HSE06 run on Al6AsP5 (P-4m2), on the lattice of Ga6P5As finished: computed band gap E_g = 2.12 eV
LDA (VWN) run on Hf3Sc2Zn (P4/mmm) finished: computed band gap E_g = 0.00 eV
DD-r2SCANH run on Br3GaRb (C2/m) finished: computed band gap E_g = 5.72 eV
r2SCAN+SOC run on C2GaSc4ZnZr2 (I4/mmm) finished: computed band gap E_g = 0.00 eV
LDA run on HfNiSi (I4/mmm) finished: computed band gap E_g = 0.00 eV
HSE06 run on BaP2Ta2 (I4/mmm) finished: computed band gap E_g = 0.00 eV
HSE06 run on Cd6SSe7Zn2 (P3m1), +3% biaxial strain in the (0001) plane finished: computed band gap E_g = 1.62 eV
r²SCAN run on Al3GaO4 (P1) finished: computed band gap E_g = 2.82 eV
HSE06 run on AuOs2Sc3 (P4/mmm) finished: computed band gap E_g = 0.00 eV
LDA run on vacancy-ordered double perovskite Cs2ZrBr6 (Fm-3m) finished: computed band gap E_g = 2.73 eV [experiment: Cs2ZrBr6 (Fm-3m): optical gap = 3.76 eV (nanostructure, UV-visible absorption onset)]
DD-RSH-CAM run on Ruddlesden-Popper barium orthostannate (I4/mmm), +1.6% biaxial strain in the (001) plane finished: computed band gap E_g = 5.58 eV
HSE06 run on LuSi2SrZn2 (P-3m1), on the lattice of SrLaZn2Si2 finished: computed band gap E_g = 0.00 eV
PBEsol run on Mg3O4Zn (C2/m), at 6 GPa finished: computed band gap E_g = 3.42 eV
vdW-DF-cx run on A15 PdTi3 finished: computed band gap E_g = 0.00 eV
PBE0 run on RuPSe (P21/c), on the lattice of RuAsSe finished: computed band gap E_g = 1.46 eV
r²SCAN run on ZrScRh10 (C2/m), -2.25% uniaxial strain along [100], other dimensions held finished: computed band gap E_g = 0.00 eV